First-principles data

With r²SCAN, we obtain for Na2CaSiO4 (sodium calcium orthosilicate) (P213) an average volume per atom of 13 Å³/atom. In the lab, it shows a volume of 13.08 Å³/atom (diffraction).

Calculations on Mg4CdTe5 (P63/mmc) with HSE06+D3 yield an average volume per atom of 25 Å³/atom.

With r²SCAN, we obtain for Ge1 Sr4 Zn2 (Pnma) an average volume per atom of 32 Å³/atom.

Calculations on double perovskite La2MgZrO6 with r²SCAN yield an average volume per atom of 13 Å³/atom.